DFT results

We ran r2SCAN meta-GGA on bcc In and found that its cell volume per atom is 27 Å^3/atom. When In (I4/mmm) is measured, the volume is 26.02 Å³/atom (diffraction).
When a neutral Ge vacancy (site 1 of 5) in Sn2Ge5Si (space group R3m) (32-atom cell, from the pure elements) is calculated with SCAN (remark: doubtful: it includes the strain energy of another functional's geometry), the defect formation energy is 0.0 eV.
We ran r2SCAN meta-GGA on the Co-Ir compound Co3Ir (space group Pmm2) and found that its magnetic moment per atom is 1.6 μB/atom.
We ran r2SCAN meta-GGA on the neutral H interstitial in epsilon-W2C (27 atoms/cell) and found that its maximum displacement of a host atom from its unrelaxed position is 0.042 Å.
When wurtzite ZnO is calculated with DFT (PBE), the cell volume per atom is 12 Å^3/atom. As measured, it has a volume of 11.90 Å³/atom (293 K, diffraction).
When neutral Te on the Se site (site 3 of 3) in Mo2Se3Te (space group P3m1) (24-atom cell, chemical potentials of the pure elements) is calculated with PBE+D3(BJ), the defect formation energy is 0.7 eV.
When the (101) surface of tantalum phosphide TaP4 (space group P4/mmm) (8.1 Å slab) is calculated with DFT (PBEsol), the WF is 4.7 eV.
When a neutral Se vacancy in ZrSSe (space group P3m1) (27-atom cell, from the pure elements) is calculated with DFT-LDA (remark: doubtful: it includes the strain energy of another functional's geometry), the defect formation energy is 2.9 eV.
When HfWO4 (space group Pmn21) is calculated with DFT (PBE), the mean density of states in a window of roughly ±0.4 eV centred on E_F is 0.355 states/eV per atom.
We ran DFT (PBE) on the Ti3CN2(001) surface (space group Immm) (18.0 Å slab) and found that its WF is 2.9 eV.
We ran DFT (PBE) on the (10-10) surface of wurtzite CdSe (space group P63mc) (3.7 Å film) and found that its electron affinity χ is 3.8 eV. Measurements on CdSe (hexagonal, P63mc) find an electron affinity of 4.95 eV.
We ran DFT (PBEsol) on a neutral N vacancy (site 1 of 4) in scandium indium nitride Sc5InN6 (space group P2/m) (24 atoms/cell) and found that its average outward breathing displacement of the defect's nearest neighbours is 0.038 Å and its maximum displacement of a host atom from its unrelaxed position is 0.153 Å.
When the HfZr2CN2(010) surface (space group Imm2) (4.6 Å slab) is calculated with DFT (PBEsol), the calculated VBM–CBM gap is 0.0 eV.
We ran r2SCAN+rVV10 on CuPt-ordered Ga2PAs (space group R3m) and found that its calculated VBM–CBM gap is 1.5 eV. As measured, GaP0.5As0.5 (alloy, F-43m) has a band gap of 2.05 eV.
When a Bi substitutional on Mo (next to 6 Te) in Mo2SSeTe2 (space group P3m1) (sublattice concentration 1/8) is calculated with vdW-DF-C09 (remark: doubtful: it includes the strain energy of another functional's geometry), the substitution energy is 3.4 eV.
We ran DFT (PBE) on the hafnium titanium silicide HfTiSi2 (space group Pmn2_1) and found that its mean density of states in a window of roughly ±0.2 eV centred on E_F is 0.279 states/eV per atom.
We ran DFT (PBEsol) on a (101)-oriented film of zirconium oxide ZrO2 (approximately 15 Å thick, with S on the outermost O sites) and found that its ionisation energy is 7.1 eV.
When the (010) surface of TiVSi4 (space group P21/m) (5.3 Å film) is calculated with DFT (PBE), the E_surf is 1.5 J/m^2.
We ran DFT (PBEsol) on the gallium aluminum phosphide GaAlP2 (space group Pmc2_1) and found that its cell volume per atom is 20 Å^3/atom.
When the beryllium hafnium titanium silicide Be4HfTi3Si4 (space group P2/m) is calculated with DFT (PBEsol), the cell parameter a is 6.356 Å, the lattice constant b is 3.666 Å and the c-axis length is 6.588 Å.
We ran DFT-LDA on the magnesium zinc oxide MgZnO2 (space group P-4m2) and found that its calculated VBM–CBM gap is 1.8 eV. As measured, MgZnO2 (alloy, P63mc) has a band gap of 4.5 eV (film).
We ran SevenNet-0 (machine-learned potential) on the Ti-Ta-Al compound TiTa2Al9 (space group C2/m) and found that its cell volume per atom is 16 Å^3/atom.
When B2CTe (space group P3m1) is calculated with vdW-DF2 (remark: doubtful: it includes the strain energy of another functional's geometry), the heat of formation is 0.8 eV per atom.
When the Zn2AsI(11-20) surface (space group P3m1) (6.2 Å slab) is calculated with HSE06@PBE, the calculated VBM–CBM gap is 2.5 eV.